Simulation summary

Within PBEsol, BaMg7O8 (space group P-6m2, no. 187) (remark: doubtful: the cell and its end members may not have kept one structure) is found to have a mixing energy relative to BaO and MgO in the P63/mmc structure of 222.1 meV/atom. Within PBEsol, AuGeSr2 (space group Amm2, no. 38) (remark: without LO-TO splitting) is found to have a maximum zone-center phonon frequency (no LO-TO splitting) of 172 cm⁻¹. ordered MgSe0.5Te0.5 (space group P4/mmm, no. 123) was studied in HSE06, where its theoretical band gap equals 1.42 eV. ordered GaP0.2As0.8 (space group R3m, no. 160) was studied in HSE06, where its theoretical minimum direct band gap equals 1.506 eV. In the lab, GaP0.2As0.8 (alloy, F-43m) shows a band gap of 1.65 eV (300 K, direct, electroreflectance). Within HSE06, AlAs3In3P (space group Pmm2, no. 25) (at a pressure of 2 GPa) is found to have a theoretical minimum direct band gap of 1.210 eV. Within r²SCAN, AlCuIrMg (space group F-43m, no. 216) is found to have a formation energy of -0.48 eV per atom. Within HSE06, Ag2ScGaSe2Te2 (space group C2) is found to have a lowest ω_opt(Γ) (< 0 if imaginary) of 28.40 cm⁻¹. Within PBEsol+D3, As2CsCu3K2 (space group R-3m, no. 166) (at a pressure of 8 GPa) is found to have a theoretical band gap of 0.27 eV. TiRu2RhAl2 (space group Cmmm) was studied in r2SCAN+rVV10, where its atomic volume equals 13.6 A^3/atom. Within r²SCAN, CHf3O2 (space group Immm, no. 71) (+1% equibiaxial strain in (001)) (remark: without LO-TO splitting) is found to have a maximum zone-center phonon frequency (no LO-TO splitting) of 705 cm⁻¹. Within r²SCAN, As2Ga6InP5 (space group R3m, no. 160) is found to have a formation energy of -0.46 eV per atom. Within PET-MAD-S 1.6 (machine-learned potential), Ag4Al3 (space group Immm, no. 71) (biaxially strained by +2% in the (001) plane, cell otherwise fixed) is found to have a strain energy per atom of 7.276 meV/atom and an average in-plane stress (tensile positive) of 3.396 GPa. Within r2SCAN+SOC, Mo4Ru (space group I4/m, no. 87) is found to have a density of states within about 0.2 eV of the Fermi energy of 0.911 states/eV per atom. Ca2Au2AsP (space group P3m1) (+3.6% shear strain between [0001] and [11-20]) was studied in SG4, where its lowest ω_opt(Γ) (< 0 if imaginary) equals 24.35 cm⁻¹. Within HSE06, Al3CuNiPt (space group P3m1, no. 156) (uniaxial [1-100] strain of +2.4%, laterally clamped) (remark: doubtful) is found to have a strain energy per atom of 6.297 meV/atom. AsCa2Sn3 (space group Cm, no. 8) was studied in HSE06, where its atomic volume equals 27.0 A^3/atom. Within PET-OMat-S+D3(BJ) (machine-learned potential), AlSb is found to have an atomic volume of 29.1 A^3/atom. In the lab, it shows a volume of 28.86 Å³/atom (diffraction). Cu2STe2 (space group C2/m, no. 12) (with the lattice vectors of Ag2Te2S) was studied in optB86b-vdW (remark: doubtful: a control may not isolate what it is meant to, or may not be quite as described), where its density of states within about 0.2 eV of the Fermi energy equals 0.585 states/eV per atom. HfW (space group Fd-3m, no. 227) was studied in r²SCAN, where its density of states within about 0.2 eV of the Fermi energy equals 0.997 states/eV per atom and its average Fermi velocity equals 5.706 10⁵ m/s. Within v2-sregTM, ReSeTe (space group P3m1, no. 156) (with the lattice vectors of CrSeTe) is found to have a magnetic moment of 0.38 μ_B/atom. Mg3SSeTe (space group Imm2, no. 44) was studied in PBEsol, where its atomic volume equals 27.0 A^3/atom. Mn3Si (space group Pm-3n, no. 223) (with the lattice vectors of Mo3Si) was studied in r²SCAN, where its density of states within about 0.2 eV of the Fermi energy equals 0.657 states/eV per atom, its DOS spin polarization near EF equals -50.00 % and its maximum local spin moment equals 3.673 μB. Measurements on unstrained Mn3Si (Fm-3m) find an ordered moment of 0.19 μB (single crystal, for Mn, single-crystal neutron diffraction). HfNi4Sb4TiZr (space group I-4, no. 82) was studied in r²SCAN (remark: doubtful), where its hole effective mass (harmonic mean over directions) equals 0.700 m₀. Within PBEsol, RbLiCdO2 (space group P3m1) is found to have a bulk modulus K of 62 GPa.